With PET-MAD-S 1.6 (machine-learned potential), we obtain for PdMgTe4 (P2_1/c) a mean atomic volume of 27.5 Å^3/atom.

Calculations on Li2VO3 (Cc) with DFT-r2SCAN (remark: doubtful: it includes the strain energy of another functional's geometry) yield a formation energy from the elements of -2.49 eV atom⁻¹.

With PET-OMAD-S+D3(BJ) (machine-learned potential), we obtain for a two-dimensional crystal of gallium(II) sulfide (-0.75% uniaxial strain in its plane, at right angles to a shortest lattice vector) a strain energy of 0.428 meV/atom and a uniaxial stress as force per unit width (positive for tension) of -0.644 N/m.

Calculations on a two-dimensional crystal of germanium carbide (+1.6% uniaxial strain along a shortest lattice vector) with DFT-PBEsol yield a mean NN distance of 1.870 Å, a distance between the outermost atomic planes of 0.000 Å, a shortest center-to-vertex distance in the Ge coordination polyhedron of 1.870 Å, a d_max from Ge to its first coordination shell of 1.881 Å and a transverse in-plane strain ε_trans of -0.541 %.

Measurements on Ga2O3 (alpha, R-3c) at ambient pressure find a density of 6.44 g/cm³. Measurements on Ga2O3 (α, corundum, R-3c) at ambient pressure find a = 4.983, c = 13.423 Å. With DFT-PBEsol, we obtain for corundum-type gallia (at 1.5 GPa) a cell parameter a of 4.988 Å, a unit-cell parameter c of 13.40 Å, a density of 6.468 g/cm^3, a mean NN distance of 1.925 Å, a shortest center-to-vertex distance in the O coordination polyhedron of 1.925 Å and a d_max from O to its first coordination shell of 2.072 Å.

Calculations on Zn2AuPd4Zr (R-3m) (at 5 GPa) with DFT-PBEsol yield an average DOS within approximately ±0.2 eV of the Fermi level of 0.553 states/eV per atom.

Calculations on Li3VO4 (Pnma) (-1.5% uniaxial strain along [001]) with DFT-r2SCAN yield a cell parameter a of 10.85 Å, a b of 6.321 Å, a unit-cell parameter c of 4.972 Å, a density of 2.646 g/cm^3, a mean NN distance of 1.796 Å and a shortest center-to-vertex distance in the O coordination polyhedron of 1.714 Å.

Calculations on PtVSe4 (P-3m1) with r2SCAN+rVV10 yield a mean atomic volume of 21.0 Å^3/atom.

Experimentally, SiO2 (rutile (stishovite), P42/mnm) has a highest zone-centre phonon of 967 cm⁻¹ (Raman scattering). Calculations on SiO2 (P6222) with Vashishta (force field) (remark: without LO-TO splitting) yield a highest optical phonon frequency at Γ of 592 cm⁻¹.

Calculations on indium(I) chloride (I4/mmm) with r2SCAN+rVV10 yield a hole effective mass (harmonic mean over directions) of 0.800 m_e.

With PBEsol+D3(BJ), we obtain for BiSbSeTe2 (R3m) (+3.6% biaxial strain in the (0001) plane) a calculated bandgap energy of 0.00 eV.

Calculations on CuCo2Ru (Imm2) (-4.5% uniaxial strain along [010], other dimensions held) with DFT-PBEsol (remark: doubtful) yield a strain energy of 31.47 meV/atom.

When GaAs (F-43m) is measured, the formation enthalpy is -71 kJ/mol, or -0.368 eV/atom (298 K). Calculations on GaAs (P63/mmc) with PET-MAD-S 1.6 (machine-learned potential) yield a formation energy from the elements of 0.01 eV atom⁻¹.

Calculations on PbInTe (R-3m) with DFT (LDA) yield a softest optical mode frequency at q = 0 (negative if unstable) of 16.78 cm⁻¹.

Calculations on cubic CsHgCl3 (Pm-3m) (+0.75% uniaxial strain along [110]) with MACE-MPA-0 (machine-learned potential) yield a strain energy of 0.161 meV/atom and a uniaxial stress σ (positive in tension) of 0.218 GPa.

When Se (P3121) at ambient pressure is measured, the volume is 26.10 Å³/atom (diffraction). Calculations on gray selenium (Se) (at 1 GPa) with r2SCAN+D3(BJ) yield a mean atomic volume of 25.3 Å^3/atom.

With DFT-PBEsol, we obtain for Mo2VCsO8 (P-3m1) (+3% shear strain between [11-20] and [0001]) a largest single-site spin moment (m_max) of 1.517 μB, a strain energy of 0.916 meV/atom and a τ_shear of 0.541 GPa.

With DFT-PBE, we obtain for WGeSi (I4mm) (+1% biaxial strain in the (001) plane) a (001) out-of-plane strain of -0.407 %.

Experimentally, GeO2 (P42/mnm) at ambient pressure has a volume of 9.21 Å³/atom (diffraction). With DFT-PBE, we obtain for rutile GeO2 (P42/mnm) (at 4.5 GPa) a mean atomic volume of 9.6 Å^3/atom.

Calculations on SiAs2O7 (P6_3/m) (on the lattice of SiP2O7) with DFT-PBE (remark: without LO-TO splitting) yield a highest optical phonon frequency at Γ of 1204 cm⁻¹.

With DFT (LDA), we obtain for NiIr (R-3m) (remark: doubtful: the average over energy may be far from the value at the Fermi level itself, and can even change the other way) an average DOS within approximately ±0.4 eV of the Fermi level of 1.617 states/eV per atom.

With DFT-r2SCAN, we obtain for TlCr3B4 (Pmmm) (remark: doubtful) a formation energy from the elements of -0.03 eV atom⁻¹.

Calculations on BaTiO2S (Pm) with DFT-PBEsol yield a hole effective mass (harmonic mean over directions) of 0.708 m_e.

Calculations on SnMg2GeO4 (Cm) (-3% uniaxial strain along [100]) with rev-vdW-DF2 (remark: doubtful) yield a hole effective mass (harmonic mean over directions) of 0.656 m_e.